Calculated properties

VNi2Si2 (I4/mmm)
functional: r2SCAN+rVV10
volume: 12.2 Å³ per atom

ZrMoS4 (#6), biaxially strained by +3% in the (001) plane
functional: GFN1-xTB (tight binding)
remark: doubtful: it relaxed to a cell whose proportions differ from the given one's by over 8%
volume: 20.3 Å³ per atom

Ca3Sb2S4Te2 (#166), biaxially strained by +1.5% in the (0001) plane
functional: HSE06+D3(BJ)
volume: 25.2 Å³ per atom

InGeO3 (#162)
functional: PET-MAD-S 1.6+D3(BJ) (machine-learned potential)
volume: 14.5 Å³ per atom

Ba2AlNbO6 (#225)
functional: Hartree-Fock
volume: 12.8 Å³ per atom

BaCa4Cd (#123), biaxially strained by +1.5% in the (001) plane
functional: AM05
volume: 37.6 Å³ per atom

YTlSe2 (R-3m)
functional: DFT (PBEsol)
volume: 27.8 Å³ per atom

CdInPd3Si (#160)
functional: r2SCAN meta-GGA
volume: 16.6 Å³ per atom

SrMg6Ga2 (P4/mmm)
functional: BLYP
volume: 24.6 Å³ per atom

Y2SiTe (#123)
functional: TM
volume: 26.4 Å³ per atom

Ca2VO4 (#139)
functional: PET-OMat-S (machine-learned potential)
volume: 12.6 Å³ per atom

tetragonal SiS2
functional: MS2
volume: 22.5 Å³ per atom
measured: volume 21.34 Å³/atom (diffraction)